Within DFT-PBEsol, In7P4As3 (R3m) (R3m atomic arrangement with 29% mixed pairs) (remark: without LO-TO splitting) is found to have a highest Γ-point phonon frequency of 324 1/cm.

TiZrV2Si4 (Pm) was studied in PET-OMAD-S (machine-learned potential) (remark: without LO-TO splitting), where its highest Γ-point phonon frequency equals 478 1/cm.

MgCd2F6 (P-31m) was studied in CHGNet 0.3.0 (machine-learned potential) (remark: without LO-TO splitting), where its highest Γ-point phonon frequency equals 430 1/cm.

ZrVMoN3 (I4mm) was studied in MACE-MPA-0 (machine-learned potential) (remark: without LO-TO splitting), where its highest Γ-point phonon frequency equals 593 1/cm.

AlMg4Ca5 (P4/mmm) was studied in DFT-PBEsol (remark: without LO-TO splitting), where its highest Γ-point phonon frequency equals 216 1/cm.

When InP (zinc blende (B3), F-43m) is measured, the highest zone-centre phonon is 306.9 cm⁻¹ (confocal micro-Raman). WZ InP was studied in DFT (LDA) (remark: without LO-TO splitting), where its highest Γ-point phonon frequency equals 335 1/cm.

MoAl2 (I4/mmm) was studied in PET-OMat-S (machine-learned potential) (remark: without LO-TO splitting), where its highest Γ-point phonon frequency equals 336 1/cm.

K2TiBr4I2 (C2/m) was studied in DFT-PBEsol (remark: without LO-TO splitting), where its highest Γ-point phonon frequency equals 257 1/cm.

PdPtFe4 (F-43m) was studied in MACE-MPA-0 (machine-learned potential) (remark: without LO-TO splitting), where its highest Γ-point phonon frequency equals 238 1/cm.

Within MACE-MPA-0 (machine-learned potential), Ga2In3P2As3 (Cm) (remark: without LO-TO splitting) is found to have a highest Γ-point phonon frequency of 333 1/cm.

AlIn2P3 (Imm2) was studied in AM05 (remark: without LO-TO splitting), where its highest Γ-point phonon frequency equals 423 1/cm.

Within DFT-PBEsol, NpAg4O5 (I4/m) (remark: without LO-TO splitting) is found to have a highest Γ-point phonon frequency of 598 1/cm.